compound; space group; experiment; method; remark; result
ordered ReTe0.5Se1.5; P-1; -; HSE; -; calculated min. direct gap 1.49 eV
K4Hf3Sn2S10; P-1; -; r2SCAN+rVV10; the crystal is unstable; reaction energy for loss of solid sulfur 0.98 eV per S atom
As2O3; R3m; As2O3 (P21/c): volume = 16.34 Å³/atom (298 K, diffraction); HSE06+D3; -; average volume per atom 17.7 Å^3/atom
Ti4CoC3; P6_3/mmc; -; r²SCAN; -; enthalpy of formation -0.73 eV/atom